We ran PET-OMat-S (machine-learned potential) on orthorhombic Co$_5$NiIn$_6$ in Cmmm, orthorhombic and found that its energy of formation is 0.10 eV per atom.
We ran TASK on tetragonal RaCrS$_2$ in P4/nmm, tetragonal ((001) biaxial strain, ε = +4.5%) and found that its net moment is 1.00 μB per atom.
We ran PBEsol on Ag2CuInS4 in I-42m and found that its energy of formation is -0.23 eV per atom.
When orthorhombic uranium digermanide in Cmmm, orthorhombic is calculated with SOGGA11, the density of states within about 0.2 eV of the Fermi level is 1.621 states/eV per atom, the spin polarisation near the Fermi level is 49.85 % and the largest spin moment on one atom is 1.332 μB. Measurements on it find an ordered moment of 1.48 μB (orthorhombic, for U).